Simulation summary

DFT (PBEsol) run on cubic NiSi₂ (space group Fm3̄m, #225), +3% shear strain between [001] and [110] finished: density of states N(E) averaged over approximately EF ± 0.2 eV = 0.299 states/eV per atom, avg. Fermi velocity vF = 6.363 10⁵ m/s, ħω_p (directional average) = 5.541 eV, product of resistivity and electron mean free path, averaged over directions = 12.73 10⁻¹⁶ Ω m², strain energy = 2.779 meV/atom, shear stress = 2.363 GPa [expt.: unstrained NiSi2 (Fm-3m): plasma energy = 4.6 eV]